Calculated properties

compound; symmetry; functional; result; observed
CdP4; P21/c; BEEF-vdW; "lattice constant a 5.360 Å; unit-cell edge length b 5.218 Å; unit cell dimension c 7.732 Å; unit-cell angle β 99.37 degrees"; a = 5.27, b = 5.19, c = 7.66 Å (X-ray diffraction, on the paper's own axes)
ZrSiS; P4/nmm; r2SCANh; "lattice constant a 3.552 Å; unit cell dimension c 8.082 Å"; a = 3.55 Å (tetragonal)
B2 O10 Pb4 S1; P2_1/c; SCAN; "lattice constant a 6.959 Å; unit-cell edge length b 15.866 Å; unit cell dimension c 9.561 Å; unit-cell angle β 109.77 degrees"; -
rock-salt cadmium(II) oxide; -; revTPSS; lattice constant a 4.710 Å; a = 4.7 Å
Magnéli phase W10O29; -; DFT-LDA; "lattice constant a 11.987 Å; unit-cell edge length b 3.760 Å; unit cell dimension c 23.463 Å; unit-cell angle β 94.48 degrees"; a = 12.08, b = 3.782, c = 23.62 Å (polycrystal, powder X-ray diffraction, on the paper's own axes)
disilicon dinitride oxide; Cmc2_1; AM05; "lattice constant a 8.932 Å; unit-cell edge length b 5.525 Å; unit cell dimension c 4.872 Å"; a = 8.891, b = 5.478, c = 4.83 Å (diffraction, on the paper's own axes)
Nb2SnC MAX phase; P63/mmc; r2SCAN+D3; "lattice constant a 3.247 Å; unit cell dimension c 13.735 Å"; a = 3.241, c = 13.802 Å (211 MAX phase)
wurtzite-derived zinc silicon nitride; -; rev-vdW-DF2; "lattice constant a 5.260 Å; unit-cell edge length b 6.274 Å; unit cell dimension c 5.052 Å"; a = 5.246, b = 6.28, c = 5.022 Å (powder XRD, on the paper's own axes)
LiGaSe2; Pna21; optB88-vdW; "lattice constant a 6.933 Å; unit-cell edge length b 8.274 Å; unit cell dimension c 6.638 Å"; a = 6.832, b = 8.237, c = 6.535 Å (diffraction, on the paper's own axes)
MAX-phase V2GeC; -; optB88-vdW; "lattice constant a 3.017 Å; unit cell dimension c 12.105 Å"; a = 3.003, c = 12.256 Å (powder XRD)
inverse spinel NiFe2O4; Imma; B3LYP; "lattice constant a 5.956 Å; unit-cell edge length b 5.944 Å; unit cell dimension c 8.373 Å"; -
akimotoite (MgSiO3); R-3; PBE0; "lattice constant a 4.724 Å; unit cell dimension c 13.561 Å"; a = 4.728, c = 13.559 Å (ilmenite type)